chalcopyrite copper aluminum ditelluride | r2SCANh | calculated band gap: 2.29 eV; vs expt.: band gap = 2.06 eV (approximate)
Ag₂HgGeSe₃S (space group No. 8) | hybrid DFT (HSE06) | calculated least direct gap: 0.83 eV
LiTiVO₄ (space group No. 74) | r2SCAN+DMFT at 600 K with no U on the anions (remark: as a metal, which may be false) | reflectance at 633 nm by DMFT: 13 % | gap of the paramagnet in DMFT's optics: 0.0 eV
Ba₃Zn₄ (space group No. 63) | r2SCAN, harmonic | highest phonon at Γ without the LO shift by r2SCAN: 178 cm⁻¹ | most imaginary phonon (negative, or 0 if there is none) by r2SCAN: -29 cm⁻¹ | lowest optical phonon at Γ (negative if imaginary) by r2SCAN: -12 cm⁻¹ | top of the phonon spectrum by r2SCAN: 179 cm⁻¹ | lowest phonon among the waves that double the cell (negative if imaginary) by r2SCAN: -19 cm⁻¹
Zr₂Se (space group No. 194) | DFT (r2SCAN) | volume: 21.9 Å³ per atom; vs expt.: Zr2Se (Pnnm): volume = 19.91 Å³/atom (diffraction)
β-gallium(III) selenide | Boltzmann equation in r2SCAN | share of the lattice thermal conductivity that is tunnelling between modes at 300 K by the Boltzmann equation in r2SCAN: 2.00 % | ratio of the best direction's lattice thermal conductivity to the worst's at 300 K by the Boltzmann equation in r2SCAN: 1.45 | lattice thermal conductivity in its worst direction at 300 K by the Boltzmann equation in r2SCAN: 4.42 W/(m K) | mean width of the phonons, as a share of their frequency, at 300 K by the Boltzmann equation in r2SCAN: 1.00 % | mean lattice thermal conductivity in r2SCAN at 300 K: 5.3 W/(m K); vs expt.: Ga2Se3 (α, F-43m): thermal conductivity = 0.51 W/(m K) (300 K)
scheelite-type potassium perrhenate | hybrid DFT (HSE06) | electronic permittivity: 2.47 | lowest optical vibration at Γ: 54 cm⁻¹ | highest vibration at Γ, with the longitudinal shift: 1029 cm⁻¹
In₂SeS (space group No. 187) | G0W0@r2SCAN (with r2SCAN's spin-orbit coupling added) | calculated least direct gap by G0W0 with spin-orbit coupling: 1.57 eV | calculated excess of the least direct gap over the band gap by G0W0 with spin-orbit coupling: 0.00 eV
ScZrBi (space group No. 139) | DFT (PBEsol) | shear modulus: 32 GPa | Young's modulus: 85 GPa
Cd4OF6 (space group P42/nmc) | hybrid DFT (HSE06) | calculated least direct gap: 3.72 eV | calculated band gap with spin-orbit coupling: 3.69 eV
Sc₃Se₃S (space group No. 8), (001) face | DFT (r2SCAN) | surface energy: 0.48 J/m²
CaZn₁₀Al₂ (space group No. 69), (011) face | DFT (r2SCAN) | surface energy: 0.92 J/m²
Ba₄Nb₂O₉ (space group No. 176) | MPB, on r2SCAN with the gap of HSE06 | shortest wavelength at which a waveguide's dispersion is anomalous: 633 nm
Rh₇Sn (space group No. 123) | DFT (r2SCAN) | volume: 14.4 Å³ per atom
Zn₂Si₂As₃P (space group No. 5) | r2SCAN+rVV10 | formation energy: -0.30 eV per atom
NiZnGa (space group No. 194) | DFT (r2SCAN) | formation energy: -0.20 eV per atom
YBiO₃ (space group No. 161) | rev-vdW-DF2 | density: 7.34 g/cm³ | energy above competing phases: 33 meV/atom
SrFe₂(SeO₃)₄ (space group No. 10) | r2SCAN+U | formation energy: -1.45 eV per atom
wurtzite-stannite Cu2ZnGeS4 (space group Pmn21) | r2SCANh | static dielectric constant: 8.8
AgIn₃P₂Se₂ (space group No. 115) | hybrid DFT (HSE06) | calculated band gap: 0.94 eV
pyrite-type zinc diselenide (space group No. 205) | hybrid DFT (HSE06) | calculated band gap: 1.67 eV
epsilon-vanadyl phosphate (space group No. 9) | DFT (r2SCAN) | electronic permittivity: 4.25 | lowest optical vibration at Γ: 107 cm⁻¹ | highest vibration at Γ, with the longitudinal shift: 1202 cm⁻¹ | mean frequency of the polar vibrations: 347 cm⁻¹
TlBa2RuO6 (space group C2/m) | DFT (r2SCAN) | density: 7.73 g/cm³ | energy above competing phases: -15 meV/atom | cohesive energy: 4.85 eV/atom
Na₁₃Cd₂ (space group No. 2) | r2SCAN+rVV10 | ratio of the second-greatest to the greatest of the three principal plasma energies: 0.97 | share of sunlight that a flat surface absorbs: 11 % | transmittance of daylight through a film 10 nm thick: 68 % | plasmonic quality −ε1/ε2 at 633 nm: 5.08 | reflectance at 633 nm: 90 % | contrast of the reflectance between polarisations at 633 nm: 1 points
nickel monophosphide (NiP) (space group No. 61) | r2SCAN+rVV10 | magnetic moment: 0.00 μB per atom
Co₃Ni (space group No. 194) | DFT (r2SCAN) | largest atomic moment: 1.94 μB | magnetisation: 1.67 T | size of the spin polarisation at Fermi level: 48 % | lead of parallel spins over the best other order: 122 meV per magnetic atom
tin niobate (SnNb₂O₆) (space group No. 15), element: O | r2SCAN, initial state alone | mean initial-state estimate of the O 1s binding energy: 528.06 eV | range of the initial-state estimates of O 1s over the sites: 0.10 eV
Ca2RhPtP2 (space group Pmc21) | a learned potential, at 300 K with vibrations, on a structure that the potential relaxed and DFT didn't | volume at 300 K with vibrations by a learned potential: 19.43 Å³ per atom
FeAlO3 (space group R-3) | r2SCAN+U | magnetic moment: 0.00 μB per atom; vs expt.: FeAlO3 (orthorhombic, Pna21): saturation moment per atom = 0.08 μB (powder, approximate, spontaneous magnetization per Fe)
Sc₅TeS₅ (space group No. 12) | the Boltzmann equation for a metal (on r2SCAN's electron-phonon coupling, with PBEsol's spin-orbit correction) | mean free path of electrons at 300 K in r2SCAN, with any correction for spin-orbit coupling: 3.8 nm | phonon-limited resistivity at 300 K in r2SCAN, with any correction for spin-orbit coupling: 52.20 μΩ cm | resistivity at 300 K of a square wire 8 nm wide in r2SCAN, with any correction for spin-orbit coupling: 55.3 μΩ cm | Drude lifetime of the electrons at 300 K in r2SCAN, with any correction for spin-orbit coupling: 7.3 fs | ratio of the highest to the lowest resistivity by direction in r2SCAN, with any correction for spin-orbit coupling: 1.48 | phonon-limited resistivity at 300 K along the best direction in r2SCAN, with any correction for spin-orbit coupling: 43.19 μΩ cm
Y₃NiSn₂ (space group No. 62), (013) face | r2SCAN+rVV10 | surface energy: 1.19 J/m²
Ga2AlN3 (space group Cmc21) | rev-vdW-DF2 | density: 5.12 g/cm³ | energy above competing phases: 2 meV/atom